First-principles data

tetragonal Sn2GaMgBa (space group I-4m2, No. 119)
functional: optB88-vdW
remark: doubtful: it includes the strain energy of another functional's geometry
enthalpy of formation: -0.4 eV per atom

orthorhombic potassium nitrite (space group Amm2, No. 38)
functional: MACE-MPA-0 (machine-learned potential)
remark: doubtful: it relaxed to a cell whose proportions differ from the given one's by over 8%
mean atomic volume: 18 Å³/atom
measured: KNO2 (Cm): volume 18.41 Å³/atom (diffraction)

monoclinic Ga4SiO8 (space group C2/m, No. 12), ε_biax = +4.5% in the (001) plane, all other strains zero
functional: r2SCAN+D4
relative permittivity εr (electronic contribution, averaged over directions): 3.632
long-wavelength index of refraction (isotropic average): 1.906

orthorhombic MgBaGe (space group Pnma, No. 62)
functional: PBEsol
mean atomic volume: 27 Å³/atom
measured: MgBaGe (P4/nmm): volume 28.42 Å³/atom (diffraction)

cubic AlCa2AsO6 (space group Fm-3m, No. 225)
functional: PBEsol
remark: doubtful
directionally averaged hole effective mass (harmonic mean): 0.917 m₀

Ag2PS3 (space group Imm2)
functional: SG4
mean atomic volume: 20 Å³/atom
measured: Ag2PS3 (P212121): volume 20.21 Å³/atom (diffraction)

trigonal CsGeP (space group P3m1, No. 156)
functional: PET-OMat-S+D3(BJ) (machine-learned potential)
isotropic shear modulus μ (Hill approximation): 20.33 GPa
Hill Young's modulus EH: 50.43 GPa
elastic modulus C11: 62.09 GPa
elastic modulus C12: 15.40 GPa
elastic modulus C13: 18.62 GPa
elastic modulus C33: 62.01 GPa

orthorhombic CoYLa (space group Immm, No. 71), pressurized to 8 GPa
functional: HSE06
remark: doubtful: the average over energy may be far from the value at the Fermi level itself, and can even change the other way
electronic density of states near the Fermi level (within about 0.2 eV): 0.633 states/eV per atom

AlSbO4 (space group P3121)
functional: PBEsol
enthalpy of formation: -1.9 eV per atom

cubic WV (space group Fd-3m, No. 227), ε_biax = +1.5% in the (111) plane, all other strains zero
functional: PET-OMat-S (machine-learned potential)
lowest q = 0 optical phonon frequency ν_opt (minus sign if imaginary): 168.2 1/cm

cubic Rb3TeH (space group Pm-3m, No. 221), at the lattice parameters of K3TeH
functional: HSE06
calculated direct band gap: 3.779 eV

Mg2Y3In (space group P-3m1)
functional: MACE-MPA-0 (machine-learned potential)
enthalpy of formation: -0.3 eV per atom